Computed values

When RbSrH2F in P4/mmm is calculated with PET-MAD-S 1.6 (machine-learned potential) (remark: without LO-TO splitting), the ω<sub>max</sub>(Γ) is 1131 1/cm.

When AgInGeSe<sub>4</sub> in I-4 is calculated with GGA-PBEsol, the lowest zone-center optical phonon frequency (negative if imaginary) is 48.40 1/cm.

When ZnMoO4 in P2/c (+1.5% uniaxial strain along [001]) is calculated with GGA-PBEsol (remark: without LO-TO splitting), the ω<sub>max</sub>(Γ) is 858 1/cm. In experiments on unstrained ZnMoO4 (P2/c), the highest zone-centre phonon is 878 cm⁻¹ (powder, FT-Raman).

When Mg3ZnSi2O8 in Cm (+3% uniaxial strain along [001], other dimensions held) is calculated with MACE-MPA-0 (machine-learned potential), the lowest zone-center optical phonon frequency (negative if imaginary) is 71.66 1/cm.

When La<sub>2</sub>H<sub>2</sub>Te<sub>2</sub>SeS in Pm is calculated with HSE06 hybrid DFT (remark: doubtful: the cell and its end members may not have kept one structure), the alloy formation enthalpy from the Pm parent compounds LaHTeSe and LaHTeS is 17.47 meV atom⁻¹.

We ran DFT-LDA on ZrIrP in F-43m and found that its E<sub>form</sub> is -1.00 eV atom⁻¹.

We ran r2SCAN+rVV10 on Pb<sub>2</sub>ScNbO<sub>6</sub> (lead scandium niobate) in P4/mmm and found that its volume is 13.3 Å3/atom.

When YN in P63/mmc is calculated with optB88-vdW, the volume is 17.1 Å3/atom. In the lab, YN (Fm-3m) shows a volume of 14.50 Å³/atom (diffraction).